compound & symmetry & case & method & remark & result & expt. \\
\hline
PtGe2 & I4/mmm & - & PET-OMat-S (machine-learned potential) & - & average volume per atom 17.4 A^3/atom & PtGe2 (Pnnm): volume = 17.39 Å³/atom (diffraction) \\
titanium telluride (Ti3Te4) & C2/m & +1% biaxial strain in the (001) plane & PBE & - & average volume per atom 24.6 A^3/atom & - \\
SnSi3C4 & Pmm2 & - & LDA (VWN) & - & calculated smallest direct gap 1.260 eV & - \\
rock-salt lithium chloride & Fm-3m & -2% uniaxial strain along [111] & BLYP & without LO-TO splitting & ω_max(Γ) 133 cm⁻¹ & LiCl (Fm-3m): highest zone-centre phonon = 201 cm⁻¹ (film, far-infrared transmission) \\
manganese cobalt gallium nitride (Mn3Co3Ga2N2) & Pmmm & -2% biaxial strain in the (100) plane & PBEsol & - & average volume per atom 9.9 A^3/atom & - \\
B2 ScCu & - & - & PET-OMat-S (machine-learned potential) & - & average volume per atom 17.2 A^3/atom & volume = 17.26 Å³/atom (diffraction) \\
SnCd3Se3Te & P4mm & - & rVV10 & - & mass per unit volume 6.428 g/cm^3; mean NN distance 2.873 angstrom; length of lattice vector a 4.217 angstrom; c 11.92 angstrom; ⟨d⟩ from the Cd site to its 3 NNs 2.935 angstrom & - \\
tin silicide (SnSi3) & R3m & on the lattice of GeSi3 & PET-OMat-S (machine-learned potential) & without LO-TO splitting & ω_max(Γ) 519 cm⁻¹ & - \\
ZrMo2O8 (zirconium molybdate) & - & two-dimensional (2D) nanosheet, +1% biaxial strain in its plane & r2SCAN & - & CBM depth below vacuum 5.47 eV & - \\
intermetallic MnCoPd3Ni3 & P-4m2 & +2% uniaxial strain along [001] & PBEsol & - & average volume per atom 12.5 A^3/atom & - \\
yttrium scandium nitride (YSc2N3) & Immm & - & PET-OMAD-S (machine-learned potential) & - & bulk elastic modulus 188 GPa & - \\
VSn3S6Se2 & P2/m & +1.6% biaxial strain in the (001) plane & PBE+D3(BJ) & - & net spin moment 0.06 μB/atom & - \\
cubic perovskite strontium zirconate & - & at 6 GPa & PBE0@PBE & - & calculated energy gap 6.01 eV & - \\
CuZn3O4 & P3m1 & - & LDA & - & net spin moment 0.00 μB/atom & - \\
Ge3C2Si & P63/mmc & - & PBEsol & - & average volume per atom 12.7 A^3/atom & - \\
As2YB3N6 & P3m1 & at 8 GPa & GFN1-xTB (tight binding) & doubtful: it relaxed to a cell whose proportions differ from the given one's by over 8% & DOS near EF (about ±0.4 eV) 0.448 states/eV per atom & - \\
indium gallium sulfide (InGaS2) & - & two-dimensional (2D) nanosheet, on the lattice of InGaSe2 & PBEsol & doubtful & direction-averaged hole mass mh (harmonic mean) 2.577 m_0 & - \\
PbSi2Ge3 & C222_1 & - & MACE-MPA-0 (machine-learned potential) & - & formation energy from the elements 0.16 eV/atom & - \\
BiSBr & - & sheet & r2SCAN & doubtful: the k-points may have missed a band edge, or a crossing of bands & direction-averaged hole mass mh (harmonic mean) 0.854 m_0 & - \\
ZrI4 (zirconium tetraiodide) & P2/c & - & LDA & - & direction-averaged hole mass mh (harmonic mean) 0.662 m_0 & - \\
Cr2OSe & P-4m2 & no spin & LDA+U & doubtful: it includes the strain energy of another functional's geometry & ΔE vs. ferromagnetic start 2932 meV per Cr atom & - \\
PbTiS3 & Pm-3m & - & PBEsol & - & DOS near EF (about ±0.2 eV) 0.322 states/eV per atom & - \\
HfSiO4 (hafnium silicate) & P2_1/c & - & SCAN & - & calculated energy gap 3.58 eV & HfSiO4 (amorphous): band gap = 6.0 eV \\
SrCaSn2O6 & Imm2 & - & PBE+U & - & average volume per atom 13.7 A^3/atom & - \\
tungsten molybdenum nitride (WMoN2) & Pmm2 & -0.75% uniaxial strain along [100] & r2SCAN & - & length of lattice vector a 2.839 angstrom; b lattice parameter 2.878 angstrom; c 4.973 angstrom; mass per unit volume 12.58 g/cm^3; mean NN distance 2.170 angstrom; shortest center-to-vertex distance in the Mo coordination polyhedron 2.179 angstrom & - \\
Ti2HfCN2 & C2/c & - & PBEsol & - & mass per unit volume 8.450 g/cm^3; mean NN distance 2.136 angstrom; length of lattice vector a 5.332 angstrom; b lattice parameter 9.224 angstrom; c 5.325 angstrom; conventional-cell β 109.4 degrees & - \\
SnSi4C5 & P3m1 & +0.5% biaxial strain in the (11-20) plane & MACE-MPA-0+D3(BJ) (machine-learned potential) & - & average volume per atom 11.5 A^3/atom & - \\
WNbS2Se2 & P3m1 & - & PW91 & - & DOS near EF (about ±0.2 eV) 0.468 states/eV per atom & - \\
tungsten molybdenum nitride (W6MoN7) & Cm & +0.5% uniaxial strain along [010] & PBE & - & DOS near EF (about ±0.4 eV) 0.531 states/eV per atom; E_strain 0.418 meV/atom; longitudinal stress in uniaxial tension (+) or compression (−) 2.559 GPa & - \\
copper iron tantalum oxide (CuFeTaO4) & P4_322 & - & PBE+U & - & formation energy from the elements -2.09 eV/atom & - \\
aluminum bismuth iron oxide (AlBi2FeO6) & R3 & on the lattice of ScBi2FeO6 & r2SCAN & - & net spin moment 0.50 μB/atom & - \\
TaMoN2 & P63/mmc & -0.75% biaxial strain in the (10-10) plane & r2SCAN & - & DOS near EF (about ±0.2 eV) 0.250 states/eV per atom; E_strain 3.066 meV/atom; average in-plane normal stress (+ tensile, − compressive) -6.176 GPa & - \\